When CoAs2O6 (P-31m) is measured, the ordered moment is 2.66 μB (for Co, low-temperature neutron powder diffraction). PBEsol+SOC gives CoAs<sub>2</sub>O<sub>6</sub> (space group P-31m, No. 162) (remark: not the ground state) a maximum spin magnetic moment on a single atom of 2.630 Bohr magnetons and a largest single-atom μ<sub>orb</sub> (magnitude) of 0.159 Bohr magnetons.

PET-OMat-S (machine-learned potential) predicts that ordered Hf<sub>0.5</sub>Zr<sub>0.5</sub>Pt (space group P4mm, No. 99) has a K<sub>0</sub> of 138 GPa.

DFT (LDA) gives Ba<sub>La</sub> (site 2 of 2) in La<sub>2</sub>W<sub>2</sub>O<sub>9</sub> (space group P-1, No. 2) (site fraction 1/4) a total magnetic moment per cell of 1 Bohr magnetons and a maximum spin magnetic moment on a single atom of 0.442 Bohr magnetons.

r²SCAN+D4 predicts that a (100) slab of GaAlNAs (space group Pmn2<sub>1</sub>, No. 31) (8.7 Å thick layer) has a CBM depth below vacuum of 3.74 eV.

PET-OMat-S (machine-learned potential) gives Sc5Sb4Bi (space group Immm) a formation energy from the elements of -0.87 eV/atom.

DFT-r2SCAN predicts that a (110) slab of Ga<sub>3</sub>As<sub>2</sub>Sb (space group Cmc2<sub>1</sub>, No. 36) (8.1 Å thick layer) has a CBM depth below vacuum of 3.73 eV.

DFT-HSE06 predicts that P<sub>O</sub> (4-fold site) in Sr<sub>3</sub>Sc<sub>2</sub>O<sub>5</sub>Te (space group P4/mmm, No. 123) (doped with 20% phosphorus) has a theoretical maximum gap around the Fermi energy of 0.563 eV and a theoretical E<sub>LUMO</sub> − E<sub>HOMO</sub> of 0.000 eV.

DFT-PBEsol gives barium orthothiophosphate (space group P-3m1, No. 164) a formation energy from the elements of -1.31 eV/atom.